Calculated properties

With HSE06, we obtain for monoclinic Ta2O5 [C2/m, #12] a calculated smallest valence-to-conduction band gap at the same k-point of 4.890 eV and a median ħω of optical transitions of 9.637 eV. Experiment gives Ta2O5 (Amm2) a band gap of 4.0 eV (powder, diffuse reflectance).
Calculations on tetragonal AgGa2PSe2 [I-4m2, #119] with HSE06 yield a calculated smallest valence-to-conduction band gap at the same k-point of 1.331 eV and a median ħω of optical transitions of 5.585 eV.